Computed values

formula & space group & case & method & remark & result & expt. \\
\hline
ordered In₀.₂₅Ga₀.₂₅Al₀.₅Sb & P-4m2, no. 115 & pressure: 1 GPa & hybrid DFT (HSE06) & - & calculated minimum direct band gap 1.291 eV & - \\
Nb2FeNiSn2 & I-42d & - & DFT (PBEsol) & - & Debye temperature from elastic constants 391.8 K & - \\
Na$_{6}$OSe$_{2}$ & P$\bar{3}$m1, no. 164 & - & DSH & - & calculated electronic band gap 3.5 eV & - \\
Si$_{7}$C & Pm, no. 6 & - & DFT (r2SCAN) & - & average first-shell bond length around the Si site 2.259 Å & - \\
Na$_{2}$SrGeCl$_{6}$ & R3, no. 146 & - & DFT (r2SCAN) & doubtful & CBM effective mass 1.89 m₀ & - \\
HZO & Pmn2$_{1}$, no. 31 & - & MACE-MPA-0 (machine-learned potential) & - & V/N 10 Å^3/atom & - \\
Cd$_{3}$Mg$_{2}$S$_{4}$Te & R3m, no. 160 & - & vdW-DF-cx & - & m$_{h}$* (harmonic average over directions) 0.458 m₀ & - \\
Cd$_{8}$S$_{6}$SeTe & R3m, no. 160 & uniaxial strain ε = -2% along [0001] & DFT (PBEsol) & - & strain energy per atom 2.114 meV per atom; uniaxial stress σ (positive in tension) -1.283 GPa & - \\
SrAuZn$_{2}$Sn & Imm2, no. 44 & - & hybrid DFT (HSE06) & - & V/N 23 Å^3/atom & - \\
cubic Ca$_{3}$PCl$_{3}$ & - & - & DFT (r2SCAN) & without LO-TO splitting & highest Γ-point phonon frequency 279 1/cm & - \\
GaAlSTe$_{2}$ & Cc, no. 9 & - & PBEsol+D3 & - & V/N 27 Å^3/atom & - \\
RuPt & Pmma, no. 51 & - & DFT (PBEsol) & - & electron-phonon mass enhancement parameter λ 0.570; mean free path l$_{e}$ of conduction electrons at room temperature 3.335 nm & - \\
MoWAu$_{8}$ & Cmmm, no. 65 & - & PET-MAD-S 1.6 (machine-learned potential) & without LO-TO splitting & highest Γ-point phonon frequency 199 1/cm & - \\
Zr4WCr & P4/mmm & - & hybrid DFT (HSE06) & - & min. optical phonon freq. at Γ (imag. as negative) 49.24 1/cm & - \\
theta-aluminum oxide & - & uniaxial strain ε = -0.5% along [010] & HSE06+BSE & - & binding energy E$_{bind}$ of the lowest momentum-direct exciton 0.550 eV; lowest bright exciton energy 6.337 eV; refractive index n at 589 nm with electron-hole interaction 1.773 & unstrained Al2O3 (R-3c): exciton binding 0.13 eV (from a model of the critical points, by vacuum ultraviolet spectroscopy); unstrained Al2O3 (phase not stated): refractive index 1.75 (293 K) \\
MnPt$_{2}$Ni$_{2}$ & C2/m, no. 12 & - & DFT (PBEsol) & - & magnetic moment per atom 0.8 μB/atom & - \\
K$_{2}$PbSe$_{2}$O$_{8}$ & R$\bar{3}$m, no. 166 & - & hybrid DFT (HSE06) & - & calculated electronic band gap 5.3 eV & - \\
Ga$_{3}$AlSb$_{4}$ & Amm2, no. 38 & uniaxial strain ε = +2.4% along [001] & PET-OMAD-S (machine-learned potential) & - & strain energy per atom 2.563 meV per atom; uniaxial stress σ (positive in tension) 1.215 GPa & - \\
scandium niobate & C2/m, no. 12 & - & DFT (r2SCAN) & - & V/N 14 Å^3/atom & - \\
strontium orthostannate & P2$_{1}$/m, no. 11 & cell parameters taken from Sr$_{2}$GeO$_{4}$ & DFT (PBEsol) & - & min. optical phonon freq. at Γ (imag. as negative) -121.2 1/cm; mean clamped-ion dielectric constant 3.702; static refractive index n(0) averaged over directions 1.924 & - \\
LaLu$_{3}$O$_{6}$ & Pmn2$_{1}$, no. 31 & biaxial ε$_{∥}$ = -1%, (100) plane & DFT (r2SCAN) & - & ε(0) 24 & - \\
Sb3GaSe2S2Te2 & Cm & - & rVV10 & - & min. optical phonon freq. at Γ (imag. as negative) 35.47 1/cm & - \\
Ta2CoAl3 & R-3m & -0.5% uniaxial strain along [11-20] & DFT (r2SCAN) & - & calculated electronic band gap 0.0 eV & - \\
Ti$_{3}$TaC$_{2}$ & R$\bar{3}$m, no. 166 & - & DFT (PBEsol) & - & heat of formation -0.7 eV/atom & - \\